First-principles data

Cu2MnTe2 (space group P-3m1) by r2SCAN+rVV10 -> maximum atomic magnetic moment μ_max 4.18 μ_B, saturation magnetisation μ_0M_s 0.00 T, absolute value of the spin polarization at EF 0.0 %, E(lowest non-FM order) − E(FM) -305.8 meV per magnetic atom
MoF4 (space group Im-3m) by r2SCAN+U -> maximum atomic magnetic moment μ_max 1.23 μ_B, saturation magnetisation μ_0M_s 0.00 T, E(lowest non-FM order) − E(FM) -45.1 meV per magnetic atom
V4NiP (space group P4/mcc) by DFT-r2SCAN -> maximum atomic magnetic moment μ_max 0.39 μ_B, saturation magnetisation μ_0M_s 0.30 T, absolute value of the spin polarization at EF 20 %, E(lowest non-FM order) − E(FM) 3 meV per magnetic atom
Cr3Mn3Ga2C2 (space group R-3m) by DFT-PBE -> maximum atomic magnetic moment μ_max 1.94 μ_B, saturation magnetisation μ_0M_s 0.24 T, absolute value of the spin polarization at EF 1 %, E(lowest non-FM order) − E(FM) -12 meV per magnetic atom
Ce2Ir6B3 (space group Pmm2) by DFT-PBE -> maximum atomic magnetic moment μ_max 0.52 μ_B, saturation magnetisation μ_0M_s 0.09 T, absolute value of the spin polarization at EF 29 %, E(lowest non-FM order) − E(FM) 2 meV per magnetic atom
K2TcI6 (space group I4/m) by r2SCAN+rVV10 -> maximum atomic magnetic moment μ_max 2.36 μ_B, saturation magnetisation μ_0M_s 0.00 T, E(lowest non-FM order) − E(FM) -9.5 meV per magnetic atom
La5Mn2Si2H10 (space group I4/mmm) by DFT-r2SCAN -> maximum atomic magnetic moment μ_max 3.60 μ_B, saturation magnetisation μ_0M_s 0.00 T, absolute value of the spin polarization at EF 0.0 %, E(lowest non-FM order) − E(FM) -266.5 meV per magnetic atom
Na2TcO2 (space group C2/m) by DFT-r2SCAN -> maximum atomic magnetic moment μ_max 1.25 μ_B, saturation magnetisation μ_0M_s 0.00 T, E(lowest non-FM order) − E(FM) -201 meV per magnetic atom
MoSiI2Br5 (space group P21) by r2SCAN+U+rVV10 -> maximum atomic magnetic moment μ_max 2.28 μ_B, saturation magnetisation μ_0M_s 0.00 T, E(lowest non-FM order) − E(FM) -116 meV per magnetic atom
Na2CoO3 (space group Fddd) by r2SCAN+U -> maximum atomic magnetic moment μ_max 1.05 μ_B, saturation magnetisation μ_0M_s 0.00 T, E(lowest non-FM order) − E(FM) -15 meV per magnetic atom
MnSnTe5 (space group I-4) by r2SCAN+rVV10 -> maximum atomic magnetic moment μ_max 4.38 μ_B, saturation magnetisation μ_0M_s 0.00 T, E(lowest non-FM order) − E(FM) -22.7 meV per magnetic atom
Sr2CoTeO6 (space group P21/c) by r2SCAN+U -> maximum atomic magnetic moment μ_max 2.61 μ_B, saturation magnetisation μ_0M_s 0.00 T, E(lowest non-FM order) − E(FM) -13 meV per magnetic atom; vs lab value: ordered moment = 2.15 μB (for Co, at 2.9 K, by neutron diffraction, on a powder)
MnFe2As3 (space group P63/mmc) by DFT-r2SCAN -> maximum atomic magnetic moment μ_max 3.24 μ_B, saturation magnetisation μ_0M_s 0.00 T, absolute value of the spin polarization at EF 0.0 %, E(lowest non-FM order) − E(FM) -54.9 meV per magnetic atom
weberite Na2NiGaF7 by r2SCAN+U -> maximum atomic magnetic moment μ_max 1.74 μ_B, saturation magnetisation μ_0M_s 0.00 T, E(lowest non-FM order) − E(FM) -6.3 meV per magnetic atom
Li3FePdO5 (space group P21/m) by r2SCAN+U -> maximum atomic magnetic moment μ_max 3.86 μ_B, saturation magnetisation μ_0M_s 0.00 T, E(lowest non-FM order) − E(FM) -41 meV per magnetic atom
TlCr4VS8 (space group Cm) by DFT-r2SCAN -> maximum atomic magnetic moment μ_max 2.73 μ_B, saturation magnetisation μ_0M_s 0.09 T, E(lowest non-FM order) − E(FM) -20 meV per magnetic atom
FeF2 (space group P-31m) by r2SCAN+U -> maximum atomic magnetic moment μ_max 3.49 μ_B, saturation magnetisation μ_0M_s 0.43 T, E(lowest non-FM order) − E(FM) -20 meV per magnetic atom; vs lab value: FeF2 (amorphous): saturation moment per atom = 1.3 μB (film, approximate; saturated at high field, below 21 K, magnetization); FeF2 (rutile, P42/mnm): ordered moment = 4.05 μB (powder, for Fe, neutron diffraction)
Ca2EuPt3P3 (space group P-62m) by DFT-PBE -> maximum atomic magnetic moment μ_max 6.61 μ_B, saturation magnetisation μ_0M_s 0.42 T, absolute value of the spin polarization at EF 36 %, E(lowest non-FM order) − E(FM) 4 meV per magnetic atom
Cu3MnFeS4 (space group I-42m) by DFT-r2SCAN -> maximum atomic magnetic moment μ_max 4.06 μ_B, E(lowest non-FM order) − E(FM) -223 meV per magnetic atom
YMo3O6 (space group R3) by r2SCAN+U -> maximum atomic magnetic moment μ_max 1.77 μ_B, saturation magnetisation μ_0M_s 0.28 T, E(lowest non-FM order) − E(FM) -97.7 meV per magnetic atom
Mn2As2O7 (space group C2) by DFT-PBE -> maximum atomic magnetic moment μ_max 4.11 μ_B, saturation magnetisation μ_0M_s 0.00 T, E(lowest non-FM order) − E(FM) -31 meV per magnetic atom
Y2RuSi2 (space group C2/m) by DFT-r2SCAN -> maximum atomic magnetic moment μ_max 0.09 μ_B, saturation magnetisation μ_0M_s 0.03 T, absolute value of the spin polarization at EF 45 %, E(lowest non-FM order) − E(FM) 6 meV per magnetic atom
NiPd3Cu4 (space group Im-3m) by DFT-r2SCAN -> maximum atomic magnetic moment μ_max 0.80 μ_B, absolute value of the spin polarization at EF 0.0 %
Cr3O4(OH)2 (space group C2/m) by DFT-r2SCAN -> maximum atomic magnetic moment μ_max 2.21 μ_B, saturation magnetisation μ_0M_s 1.00 T, absolute value of the spin polarization at EF 100 %, E(lowest non-FM order) − E(FM) 5 meV per magnetic atom